Calculated properties

According to GGA-PBEsol, rhombohedral Ba<sub>3</sub>Ca<sub>3</sub>BiSb<sub>2</sub>H<sub>3</sub> (R32, no. 155) (remark: doubtful) has an orientationally averaged electronic relative permittivity ε<sub>r</sub>,∞ of 9.093 and a polarization-averaged long-wavelength refractive index of 3.015. According to GGA-PBEsol, ScGa2AlN4 (Cmmm) (+3% biaxial strain in the (010) plane) (remark: doubtful: two programs disagree under PBEsol) has a frequency of the lowest Γ-point optical mode (negative values denote imaginary frequencies) of 94.88 cm⁻¹. At the WC level, Rb3GaF6 (P-1) (remark: doubtful: it includes the strain energy of another functional's geometry) shows a formation energy per atom of -2.93 eV/atom. At the HSE level, hexagonal CaPtCu<sub>4</sub> (P-6m2, no. 187) shows a computed E<sub>g</sub> of 0.00 eV. According to HSE, AlB2-type HfB2 (P6/mmm) (+2.25% biaxial strain in the (10-10) plane) has a frequency of the lowest Γ-point optical mode (negative values denote imaginary frequencies) of 417.1 cm⁻¹. According to PET-OMat-S (machine-learned potential), ZnTe (F-43m) (at 6 GPa) has a volume of 26.5 Å3/atom. In the lab, ZnTe (F-43m) at ambient pressure shows a volume of 28.22 Å³/atom (diffraction). At the r²SCAN level, RbCdCl2Br (P4/mmm) shows a highest Γ-point phonon frequency of the simulation cell of 271.2 cm⁻¹. At the LDA+U level, cubic Mg<sub>6</sub>TiO<sub>8</sub> (Fm-3m, no. 225) shows an ε<sub>s</sub> of 11.1.